With RPBE, we obtain for delta-NbH2 (under uniaxial strain of +1.2% in the [001] direction) a density of states N(E) averaged over approximately EF ± 0.2 eV of 0.329 states/eV per atom, an average Fermi velocity of 5.452 10⁵ m/s, a direction-averaged Drude plasma frequency of 5.995 eV, an ωp (basal plane) of 5.911 eV, an ωp ∥ c of 6.162 eV and an orientation-averaged ρλ product of 8.073 10⁻¹⁶ Ω m².

With r²SCAN, we obtain for V (space group Im-3m) (+0.75% biaxial strain in the (110) plane) a theoretical bandgap energy of 0.0 eV. Measurements on unstrained V (Im-3m) find a band gap of 0 eV (a metal, no gap).

Calculations on YAu (space group Pm-3m) (lattice fixed to that of YCu) with GGA-PBEsol yield a density of states N(E) averaged over approximately EF ± 0.2 eV of 0.630 states/eV per atom, an average Fermi velocity of 6.281 10⁵ m/s, a polycrystalline shear modulus in the Voigt-Reuss-Hill approximation of 40.29 GPa, an isotropic Young's modulus in the Voigt–Reuss–Hill (VRH) scheme of 111.0 GPa, a single-crystal elastic constant C11 of 183.1 GPa and a single-crystal elastic constant C12 of 133.9 GPa.

Calculations on Ti2NbCN2 (space group I4/mmm) with GGA-PBEsol yield an enthalpy of formation of -1.4 eV atom⁻¹.

With GFN1-xTB (tight binding), we obtain for 2H-SiC (space group P63mc) (-1.2% uniaxial strain along [0001]) an elastic strain energy of 2.304 meV per atom and a uniaxial tensile stress (negative in compression) of -5.438 GPa.

With GGA-PBE, we obtain for NaCl-type KBr a VRH Poisson's ratio of 0.266, a vL (polycrystal) of 2.999 km/s, an aggregate shear-wave velocity VS of 1.693 km/s and a Debye temperature from elastic wave velocities of 167.1 K. Experiment gives it a Poisson's ratio of 0.283 (298.15 K), a longitudinal speed of sound of 3.032 km/s (NaCl structure, polycrystal, derived from elastic constants and density, VRH average), a transverse speed of sound of 1.685 km/s (NaCl structure, polycrystal, derived from elastic constants and density, VRH average) and a Debye temperature of 173 K (from elastic constants).

Calculations on β-CoAl (at p = 12 GPa) with PET-OMAD-S (machine-learned potential) yield a bulk modulus of 234 GPa. Experiment gives CoAl (Pm-3m) at ambient pressure a bulk modulus of 162 GPa.

With PET-OMAD-S (machine-learned potential), we obtain for Na (space group Im-3m) a mean atomic volume of 36 Å³ per atom. Experiment gives it a volume of 37.71 Å³/atom (5 K, diffraction).

With PET-OMAD-S (machine-learned potential), we obtain for C40 NbSi2 a single-crystal elastic constant C44 of 112.2 GPa, a VRH Poisson's ratio of 0.204, a vL (polycrystal) of 7.466 km/s, an aggregate shear-wave velocity VS of 4.554 km/s and a Debye temperature from elastic wave velocities of 615.4 K. As measured, it has a C44 of 145.3 GPa (single crystal, resonant ultrasound spectroscopy), a Poisson's ratio of 0.18 (295 K, resonant ultrasound) and a Debye temperature of 688 K (single crystal, from elastic constants by resonant ultrasound spectroscopy).

With vdW-DF-cx, we obtain for LiNbO2 (space group P6_3/mmc) a mean atomic volume of 10 Å³ per atom. As measured, it has a volume of 9.66 Å³/atom (diffraction).

With LDA, we obtain for NaAu (space group Fd-3m) (lattice fixed to that of NaIn) a density of states N(E) averaged over approximately EF ± 0.2 eV of 0.334 states/eV per atom and an average Fermi velocity of 7.040 10⁵ m/s.

With PET-OMat-S (machine-learned potential), we obtain for ScAl2N3 (space group I-4m2) a bulk modulus of 168 GPa.